WC predicts that a sheet of ScBiSe2Te (remark: doubtful) has an electron affinity χ of 4.74 eV.
RPBE predicts that α-germanium telluride has an elastic constant C33 of 21.93 GPa, an elastic constant C44 of 17.90 GPa, a νH of 0.197, an aggregate compressional wave velocity VP of 2.932 km/s, a vt (polycrystal) of 1.801 km/s and a Debye temperature from elastic constants of 191.7 K. In the lab, it shows a Poisson's ratio of 0.25 (rhombohedral, ceramic, 300 K, derived from ultrasonic sound velocities), a longitudinal speed of sound of 3.3 km/s (polycrystal, resonant ultrasound spectroscopy), a transverse speed of sound of 1.959 km/s (rhombohedral, ceramic, 300 K, ultrasonic flaw detector) and a Debye temperature of 205 K (trigonal, distorted NaCl, calorimetric, 3-D Debye fit to heat capacity, 50 K to room temperature).
PET-OMat-S (machine-learned potential) gives IrRhAl2 (P4/mmm) an elastic constant C44 of 115.8 GPa, a νH of 0.299, an aggregate compressional wave velocity VP of 5.633 km/s, a vt (polycrystal) of 3.018 km/s and a Debye temperature from elastic constants of 420.4 K.
HSE06+D3(BJ) predicts that Sc3InGa2N6 (Cm) has a theoretical Eg^dir of 2.632 eV.